PBEsol+SOC run on Ge₂BiSbTe₅ (space group P1), 33% unlike-species pairs, P1 ordering (remark: doubtful: it includes the strain energy of another functional's geometry) finished: E_form = -0.1 eV atom⁻¹
GGA-PBEsol run on ordered Sn₀.₅Si₀.₅O₂ (space group P2₁) finished: conduction-band effective mass = 0.59 m_0
GGA-PBEsol run on PbRuFe₂ (space group Fm-3m) finished: average volume per atom = 14 A^3/atom
SevenNet-l3i5 (machine-learned potential) run on Zn₃CdS₂Se₂ (space group P3m1), biaxially strained by -1.2% in the (0001) plane finished: average volume per atom = 23 A^3/atom
DFT-LDA run on HgNi₂Si (space group P4/mmm), under 4 GPa finished: density of states N(E) averaged over approximately EF ± 0.2 eV = 0.346 states/eV per atom, mean Fermi speed = 6.214 10⁵ m/s
GGA-PBE run on nickeline (NiAs) (space group P63/mmc), +2% biaxial strain in the (10-10) plane, other dimensions held finished: density of states N(E) averaged over approximately EF ± 0.2 eV = 0.593 states/eV per atom, mean Fermi speed = 5.281 10⁵ m/s, strain energy per atom = 9.690 meV/atom, mean in-plane normal stress in the tension-positive convention = 5.174 GPa
RPBE run on Cu3Mn (space group Pmmm), on the lattice of Cu3Zn finished: magnetization M = 0.9 μB/atom
RPBE run on CoFe₃B₄ (space group Pm) finished: density of states N(E) averaged over approximately EF ± 0.2 eV = 0.676 states/eV per atom, spin polarization around the Fermi energy = -66.76 %, maximum atom-resolved spin moment = 1.357 Bohr magnetons
revPBE run on C54 titanium disilicide (space group Fddd), under 6 GPa finished: average volume per atom = 14 A^3/atom [experiment: TiSi2 (Fddd) at ambient pressure: volume 14.14 Å³/atom (diffraction)]
PBEsol+D3(BJ) run on monoclinic copper germanium sulfide finished: average volume per atom = 18 A^3/atom
PET-OMat-S (machine-learned potential) run on gamma′-Co₃Ti finished: bulk elastic modulus = 177 GPa
GGA-PBE run on Sn2FeNbO6 (space group Pmm2) finished: E_form = -1.7 eV atom⁻¹